crystal & symmetry & method & remark & result & lab value \\
\hline
LiV3O8 & P21/m & rVV10 & - & lattice constant a 6.654 Å; lattice constant b 3.581 Å; lattice constant c 11.845 Å; cell angle β 104.16 degrees & - \\
Y5Pb3 & P6_3/mcm, No. 193 & PBE0 & - & lattice constant a 9.016 Å; lattice constant c 6.646 Å & - \\
URu2Si2 & I4/mmm & DFT-PBEsol & in its own antiferromagnetic order & magnetic moment 0.00 μB/atom & - \\
A15 V3Si & Pm-3n & optB86b-vdW & - & formation energy -0.46 eV/atom & formation enthalpy = -36 kcal/mol (298 K) \\
zinc-blende ZnTe & - & r2SCANh & of the electrons alone, at long wavelengths & refractive index 2.72; birefringence 0.000 & refractive index = 2.98 (visible) \\
USi3 & Pm-3m & vdW-DF3-opt2 & - & formation energy -0.37 eV/atom & formation enthalpy = -31.2 kcal/mol (298 K) \\
delafossite copper indium oxide & - & AM05 & - & lattice constant a 3.314 Å; lattice constant c 17.286 Å & a = 3.29, c = 17.39 Å (3-layer polytype, powder) \\
layered lithium cobalt dioxide & R-3m, No. 166 & HSE06+D3 & - & elastic constant C33 268 GPa; elastic constant C44 79.0 GPa; elastic constant C66 164 GPa & - \\